Calculated properties

HgZn2Mg3O6 (100) (space group No. 5) (t_film = 4.9 Å) was studied in PBE0+D4, where its calculated smallest direct gap equals 3.808 eV. The (100) surface of orthorhombic MgGeN2 (space group Pna21) (13.9 Å film) was studied in PBE, where its calculated smallest direct gap equals 1.369 eV. When MgGeN2 (Pna21) is measured, the band gap is 4.28 eV (film, optical transmittance). Within PBE+D3, Sr2Cl2BrI (11-20) (space group No. 160) (t_film = 9.6 Å) is found to have a calculated smallest direct gap of 3.755 eV. BiSbSeTe2 (space group No. 160) was studied in PBE+D3 (remark: doubtful: the gap is so narrow that the bands may be crossed or inverted), where its calculated smallest direct gap equals 0.128 eV.